Simulation summary

[PBE] YCu5S4 [P2/c]: volume per atom = 17.2 Å^3/atom
[r2SCAN] tetragonal Al4Zr [#129]: volume per atom = 17.0 Å^3/atom
[HSEsol] vacancy-ordered double perovskite PtCs2Br6 [#225]: calculated electronic band gap = 2.43 eV [measured: optical gap = 1.88 eV (powder)]
[r2SCAN] monoclinic InCs2SbI6 [#12]: calculated electronic band gap = 0.23 eV
[HSE06] orthorhombic PdNa2S2 [#36]: net spin moment = 0.00 Bohr magnetons per atom
[r2SCAN+rVV10] tetragonal FeBr2F [#131]: volume per atom = 22.2 Å^3/atom
[r2SCAN] trigonal FeMg2SrH8 [#164], no spin: volume per atom = 9.4 Å^3/atom
[a study of an altermagnet's splitting in HSE06 (with r2SCAN's k-mesh correction)] orthorhombic OsNaO3 [#62]: average altermagnetic splitting ⟨ΔE⟩ from HSE06 = 0.035 eV
[r2SCAN] trigonal Cu2ZrLiP2 [#164], no spin: ρ_calc = 5.24 g/cm3, cohesive energy E_c = 4.37 eV per atom, Fermi-level density of states = 0.26 per eV per atom
[HSE06] Ca2Hf3O8 [R-3m]: calculated min. direct gap = 5.99 eV, ρ_calc = 6.68 g/cm3, ΔE vs. competing phases = 58 meV atom⁻¹
[DD-r2SCANH with spin-orbit coupling] tetragonal Ca2Ba2As2O [#139]: calculated electronic band gap = 1.27 eV
[r2SCAN+U] tetragonal Ti2KF7 [#139]: maximum local magnetic moment = 0.66 Bohr magnetons, magnetisation μ_0M = 0.00 T, lowest energy among non-FM spin configurations, referenced to FM = -15 meV per magnetic atom